DFT results

crystal	symmetry	case	lab value	theory	remark	result
monoclinic RhPdSb	P21/m	non-spin-polarized	-	r2SCAN	-	volume 17.4 Å³/atom
cubic PrCo4As12	Im-3	-	-	r2SCAN	-	density 7.30 g/cm³; energy above competing phases 110 meV/atom; states at Fermi level 0.39 per eV per atom
monoclinic Sm2PdO4	P21/c	-	-	HSE06	4f levels left out	computed least direct gap 1.81 eV
rhombohedral tribasic barium phosphate	R-3m	-	formation enthalpy -4174 kJ/mol (298.15 K)	the RPA on formation and cohesion (on r²SCAN's orbitals)	-	cohesive energy by the RPA 5.60 eV per atom; formation energy by the RPA -3.16 eV per atom
rock salt zirconium(IV) carbide(100) slab	Fm-3m	-	ZrC (Fm-3m): work function 3.5 eV	r2SCAN	-	work function 4.10 eV
orthorhombic LaInO3	Pnma	-	volume 13.97 Å³/atom (295 K, diffraction)	r2SCAN	-	volume 14.1 Å³/atom
orthorhombic CaLaNi	Pnma	-	-	r2SCAN	-	volume 29.6 Å³/atom
CaNbO4	P-1	(011) surface	-	r2SCAN	may be polar	surface energy 0.88 J/m2
LiSnS2	R-3m	(10-14) surface	-	r²SCAN+rVV10	-	work function 4.45 eV
elpasolite K2NaYF6	-	-	-	diffusion Monte Carlo on cohesion (with LDA's fixed nodes, against r²SCAN)	-	correction by diffusion Monte Carlo to the cohesive energy 0.09 eV per atom
tetragonal Al2CS	I-42d	-	-	AFQMC on the volume (with the RPA's size correction and r²SCAN's curve)	-	bulk modulus by AFQMC 118.1 GPa; volume by AFQMC 15.25 Å³ per atom
Bi6TeO12	R-3	-	-	r2SCAN	-	density 8.79 g/cm³; energy above competing phases 12 meV/atom; cohesive energy 3.91 eV/atom
triclinic CuMgP2O7	P-1	-	-	r²SCAN+U	-	volume 10.7 Å³/atom
orthorhombic MnGa4	Pnnm	-	-	r2SCAN	-	volume 18.2 Å³/atom
tetragonal Ti4NbCo5	P4/mmm	-	-	PBEsol	-	volume 12.9 Å³/atom
trigonal NiHf2N2	P-3m1	-	-	r2SCAN	the magnetic order is undecided	magnetic moment 0.00 μB/atom